Compound & Space group & Case & observed & Functional & Remark & Result \\
\hline
HfSr2S4 & Pbam, orthorhombic & - & - & MGGAC & - & calculated E_g (direct) 2.173 eV \\
InZn3LuO6 & R3m, rhombohedral & - & - & DFT-PBEsol & - & calculated E_g (direct) 1.033 eV \\
GaAsO4 & I-4 & on the lattice of AlAsO4 & - & DD-r²SCANH & - & calculated E_g (direct) 8.290 eV \\
KICl2 & R-3m, rhombohedral & in the RbICl2 lattice & - & HSE03 & - & calculated E_g (direct) 3.451 eV \\
In4AlGaP4Sb2 & P1 & - & - & optB88-vdW & doubtful: the gap is so narrow that the bands may be crossed or inverted & calculated E_g (direct) 0.051 eV \\
Sr2AgAs & R-3m & on the lattice of Sr2AgP & - & DFT-PBEsol & - & calculated E_g (direct) 0.300 eV \\
Hg3MgSeTe3 & R3m, rhombohedral & +0.8% (0001) biaxial strain & - & HISS & - & calculated E_g (direct) 0.509 eV; E_strain 1.092 meV/atom; average in-plane normal stress (+ tensile, − compressive) 0.659 GPa \\
rhombohedral GeTe & - & under +1.5% shear between [0001] and [1-100] & - & HISS+SOC & - & calculated E_g (direct) 1.199 eV; E_strain 0.611 meV/atom; shear component of the stress tensor 0.447 GPa \\
Al3GaP2As2 & Pmm2, orthorhombic & - & - & rVV10 & - & calculated E_g (direct) 1.462 eV \\
Cd4SSe2Te & P-4m2, tetragonal & under 4 GPa pressure & - & TASK & - & calculated E_g (direct) 1.976 eV \\
HfAl2MgO6 & R3, rhombohedral & in the MgGa2HfO6 lattice & - & DFT-HSE06 & - & calculated E_g (direct) 6.632 eV \\
Zn3Pb2S2Se3 & R3m, rhombohedral & - & - & PBE0 & - & calculated E_g (direct) 2.123 eV \\
OsRbCsO2F4 & Cm, monoclinic & +1.5% (001) biaxial strain & - & DFT-HSE06 & - & calculated E_g (direct) 3.203 eV \\
2H-CuScO2 & P63/mmc, hexagonal & under 2.5 GPa pressure & CuScO2 (3-layer polytype, R-3m) at ambient pressure: optical gap 3.88 eV (powder, UV-vis absorption spectra) & DFT-HSE06 & - & calculated E_g (direct) 3.886 eV \\
CaS3 & Aea2, orthorhombic & - & - & PBE0 & - & calculated E_g (direct) 2.590 eV \\
CNH6F & R3m & +1.5% biaxial strain in the (0001) plane, other dimensions held & - & HSE06+D3 & - & calculated E_g (direct) 8.399 eV; E_strain 0.323 meV/atom; average in-plane normal stress (+ tensile, − compressive) 0.989 GPa \\
Na4GaI5 & I4/m & - & - & DFT-HSE06 & - & calculated E_g (direct) 3.389 eV; hole conductivity effective mass (directional harmonic mean) 0.537 m_0 \\
Sn2RbCsO3 & R-3m, rhombohedral & - & - & DD-r²SCANH & - & calculated E_g (direct) 2.526 eV \\
Na2CdHfSe2Te2 & Fmm2 & - & - & DFT-HSE06 & - & calculated E_g (direct) 1.950 eV \\
ZnCdSe2 & P-4m2, tetragonal & +2% (001) biaxial strain & unstrained ZnCdSe2 (alloy, F-43m): band gap 2.1 eV (experimental value quoted from Adachi's 2009 compilation) & DFT-PBEsol & - & calculated E_g (direct) 0.718 eV \\
orthorhombic tridymite (SiO2) & C2221, orthorhombic & - & SiO2 (P42/mnm): optical gap 8.75 eV (single crystal, 290 K, optical absorption threshold) & RS-DDH & - & calculated E_g (direct) 10.18 eV \\
GaNaS2 & P-3m1, trigonal & - & - & GW (G₀W₀@HSE06) & - & calculated E_g (direct) 3.608 eV \\
AgCu3Cl4 & I-42m, tetragonal & -0.8% (001) biaxial strain & - & TASK & - & calculated E_g (direct) 1.529 eV \\
Cd2GeSiAs4 & I-4 & at 3 GPa & - & DD-r²SCANH & - & calculated E_g (direct) 1.235 eV \\